First-principles data

crystal	space group	case	method	remark	result	observed
(100)-oriented NbTaP$_2$ surface	Imm2, orthorhombic	6.7 Å film	r2SCAN	doubtful: it includes the strain energy of another functional's geometry	surface formation energy 2.77 J m-2	-
PtCu3	Pm-3m	(111) surface, 8.6 Å film	PBE	doubtful	average DOS within approximately ±0.2 eV of the Fermi level 0.366 states/eV per atom	-
Be$_2$Ge$_2$AsP$_3$	Pm, monoclinic	-	PBE	-	average bond length from As to its 4 closest atoms 2.419 Å; average bond length from P to its 4 closest atoms 2.272 Å	-
SnGe$_3$Si$_8$	P3m1, trigonal	-	PBE	-	calculated occupied-unoccupied gap 0.171 eV; calculated largest gap near E$_F$ 0.261 eV	-
TiGe$_3$O$_8$	Cmmm, orthorhombic	substitutional F on the O site (site 2 of 3), 1 in 16	r2SCAN	doubtful: the run may have ended in a false, metastable or unconverged electronic or spin state	M$_{tot}$ per cell 0.000 μ_B; maximum local spin moment 0.000 μ_B	-
MoAs (molybdenum monoarsenide)	P6$_3$/mmc, hexagonal	neutral native As interstitial, 32-atom cell, Mo-rich	PBEsol	doubtful	E$_{form}$ 6.18 eV	-
(100)-oriented AlGaAs$_2$ surface	Pmn2$_1$, orthorhombic	8.1 Å film	PW91	doubtful: it includes the strain energy of another functional's geometry	surface formation energy 0.56 J m-2	-
GeSi$_3$	P-6m2, hexagonal	substitutional As on the Si site (next to 1 Ge and 3 Si), 1 in 24	PBEsol	-	energy of substitution 0.35 eV	-
ZnAl2O4	Cmcm	Cu substituting for Zn, 1 in 6	PBEsol	-	energy of substitution 2.09 eV	-
GaIn$_3$Se$_3$S	P3m1, trigonal	substitutional Hg on the Ga site, 1 in 4	LDA	doubtful: it includes the strain energy of another functional's geometry	energy of substitution 1.06 eV	-
Si$_3$C	Imm2, orthorhombic	substitutional B on the Si site (site 1 of 3), 3.33% B	r2SCAN	-	cell parameter a 3.343 Å; b lattice parameter 11.51 Å; c 6.035 Å; mean dopant–nearest-neighbour distance 1.716 Å; ΔV/V (per-atom volumes) -2.421 %	-
Pb (lead)	-	(0001)-cut slab, about 12 Å thick, with Cd for the outermost Pb	PBEsol	-	average DOS within approximately ±0.2 eV of the Fermi level 0.443 states/eV per atom	-
Al$_2$GaSb$_2$As	P3m1, trigonal	neutral native Ga interstitial, 24-atom cell	HSE06	doubtful	M$_{tot}$ per cell 0.000 μ_B; maximum local spin moment 0.000 μ_B	-
(11-20)-oriented MoWN$_2$ surface	P3m1, trigonal	8.7 Å film	PBE	doubtful: it includes the strain energy of another functional's geometry	surface formation energy 1.22 J m-2	-
Hf2N2O	I4/mmm	(101) surface, 11.2 Å film	HSE06@PBE	-	calculated VBM–CBM gap 3.55 eV	-
HfTa$_4$C$_5$ (tetratantalum hafnium pentacarbide)	R-3m, rhombohedral	substitutional N on the C site (site 1 of 3), 5% N	PBEsol	-	average DOS within approximately ±0.4 eV of the Fermi level 0.272 states/eV per atom	-
SnSiGe$_2$	Pm, monoclinic	-	GFN1-xTB (tight binding)	-	V/N 25.4 Å³ per atom	-
AlInSbAs	P3m1, trigonal	-	optB86b-vdW	-	calculated VBM–CBM gap 0.00 eV	-
Mo$_2$TaNb	Fm-3m, cubic	-	PBE	-	V/N 16.9 Å³ per atom	-
Al$_8$CdCu$_3$	Cmmm, orthorhombic	neutral Cd antisite on the Al site (next to 5 Al, 2 Cd and 2 Cu), 24-atom cell, from the pure elements	PBEsol	-	E$_{form}$ 0.42 eV	-
2H-cadmium iodide	-	two-dimensional (2D) nanosheet, 1 layer	MS2	-	calculated VBM–CBM gap 2.78 eV	CdI2 (P-3m1): band gap 3.48 eV (an indirect gap, at 77 K, by optical absorption, on a single crystal)
(100)-oriented Al$_4$Ba surface	I4/mmm, tetragonal	11.3 Å film	PBEsol	doubtful	average DOS within approximately ±0.2 eV of the Fermi level 0.436 states/eV per atom	-
Al$_3$Ga$_3$As$_5$N	P31m, trigonal	-	PET-OMAD-S (machine-learned potential)	-	bulk modulus 78 GPa	-
SnTaZrS$_6$	Cm, monoclinic	two-dimensional (2D) nanosheet, 2 layers	PBE+D3(BJ)	-	average DOS within approximately ±0.2 eV of the Fermi level 0.242 states/eV per atom	-
Tl2ZnI2Cl2	P21	-	SCAN	doubtful: it includes the strain energy of another functional's geometry	formation energy per atom -1.03 eV per atom	-
SnGeO$_4$	-	(001)-cut slab, about 8 Å thick ({101} on the underlying tetragonal axes), with S for the outermost O	PBEsol	-	ionization potential (IP) 6.23 eV	-
(010)-oriented Al$_2$GaSb$_3$ surface	Cm, monoclinic	19.6 Å film	PBEsol	-	surface formation energy 0.60 J m-2	-
(0001)-oriented Co$_2$Fe surface	P-3m1, trigonal	6.1 Å film	PBE+D2	-	vacuum work function 4.95 eV	-
Sn$_2$PdAu	-	(11-20)-cut slab, about 8 Å thick, with Pb for the outermost Sn	PBEsol	-	average DOS within approximately ±0.2 eV of the Fermi level 0.662 states/eV per atom	-
SiGe	P3m1, trigonal	substitutional As on the Ge site (next to 3 Ge and 1 Si), 1 in 27	PBE	-	cell parameter a 3.981 Å; c 9.710 Å; average distance from the dopant site to its 4 nearest neighbors 2.494 Å; ΔV/V (per-atom volumes) 0.528 %	-
SiGe$_5$N$_8$	Pm, monoclinic	neutral N vacancy (site 1 of 8), 28-atom cell	PBE+D3(BJ)	-	calculated largest gap near E$_F$ 1.324 eV; calculated occupied-unoccupied gap 0.000 eV	-
CdSc2Se4	P-42m	-	MACE-MPA-0 (machine-learned potential)	-	V/N 30.7 Å³ per atom	-